First-principles data

With rev-vdW-DF2, we obtain for fluorite CdF2 (#225) a mean atomic volume of 13.3 Å^3/atom. When it is measured, the volume is 13.03 Å³/atom (diffraction).

With PBEsol, we obtain for Zr2AuAg (P4mm) a mean atomic volume of 19.3 Å^3/atom.

With r2SCAN+rVV10, we obtain for AgLaSb2 (#129) a mean atomic volume of 26.4 Å^3/atom.

With LC-ωPBE, we obtain for Al4Ga3P7 (#119) a mean atomic volume of 19.8 Å^3/atom.

With GFN1-xTB (tight binding), we obtain for Ti2S (P63/mmc) a mean atomic volume of 16.8 Å^3/atom. Experiment gives Ti2S (Pnnm) a volume of 14.72 Å³/atom (diffraction).

With HSE12, we obtain for RhTa5 (#123) (-1% biaxial strain parallel to (001)) a mean atomic volume of 17.1 Å^3/atom.

With PET-MAD-S 1.6+D3(BJ) (machine-learned potential), we obtain for Cs2SiCl5I (#107) a mean atomic volume of 31.2 Å^3/atom.

Calculations on RhIrW2 (#25) with r2SCAN yield a mean atomic volume of 14.8 Å^3/atom.

Calculations on Ga2PtRu (#123) with vdW-DF3-opt1 yield a mean atomic volume of 14.0 Å^3/atom.

Calculations on Ta2MoNi (P4/mmm) with EAM (force field) yield a mean atomic volume of 15.5 Å^3/atom.

Calculations on GaInLu2N4 (#38) with LDA yield a mean atomic volume of 14.4 Å^3/atom.

With HSE06, we obtain for shirokshinite (Mg2NaKSi4O10F2) a mean atomic volume of 12.3 Å^3/atom. Experimentally, Mg2NaKSi4O10F2 (C2/m) has a volume of 12.02 Å³/atom (diffraction).

Calculations on ZrS2 (C2/m) with PBEsol yield a mean atomic volume of 22.1 Å^3/atom.

With HSE06, we obtain for HfTi2InC (P4/mmm) a mean atomic volume of 16.1 Å^3/atom.

Calculations on PdCoMn4Nb6 (#139) with PET-OMat-S (machine-learned potential) yield a mean atomic volume of 15.0 Å^3/atom.

Calculations on PtN2O2 (#166) with rVV10 (remark: doubtful: it relaxed to a cell whose proportions differ from the given one's by over 8%) yield a mean atomic volume of 13.8 Å^3/atom.

Calculations on Zn6Ti2Sc (#191) with r2SCAN yield a mean atomic volume of 15.5 Å^3/atom.

Calculations on Ba2ScBiO6 (R-3) (-2% biaxial strain in the (0001) plane) with HSE06 yield a mean atomic volume of 14.2 Å^3/atom.

Calculations on Cs2I5Cl (#166) with HSE06 yield a mean atomic volume of 48.8 Å^3/atom.

Calculations on Hg2MgS3 (#71) with LDA yield a mean atomic volume of 19.1 Å^3/atom.

With HSE06, we obtain for Pt10RhIr (#139) (+3% biaxial strain parallel to (001)) a mean atomic volume of 15.1 Å^3/atom.

With MS2, we obtain for Co4Ag3Si4 (#217) a mean atomic volume of 14.3 Å^3/atom.

With PBEsol, we obtain for KBrF2 (P63/mmc) a mean atomic volume of 23.9 Å^3/atom.

With LDA, we obtain for WCdBa2O6 (#87) (at 2 GPa) a mean atomic volume of 13.9 Å^3/atom.

Calculations on ZrMo2CN2 (#139) with PBEsol yield a mean atomic volume of 10.7 Å^3/atom.

With r2SCAN+rVV10, we obtain for MoNaCsCl6 (#149) a mean atomic volume of 33.0 Å^3/atom.

With r2SCAN, we obtain for SnSi4GeC4 (#8) a mean atomic volume of 13.1 Å^3/atom.

Calculations on PbGe2SSe2 (P-3m1) with r2SCAN yield a mean atomic volume of 23.5 Å^3/atom.

Calculations on Pd2PtMg (#123) (+1% biaxial strain parallel to (001)) with HSE12s yield a mean atomic volume of 15.2 Å^3/atom.

Calculations on AgLaAs (#194) with HISS yield a mean atomic volume of 23.8 Å^3/atom.

Calculations on Na4OBrI (#107) with HSE06 yield a mean atomic volume of 23.4 Å^3/atom.

Calculations on CuCdAlS3 (Cm) (+2% biaxial strain in the (001) plane) with r2SCAN yield a mean atomic volume of 20.8 Å^3/atom.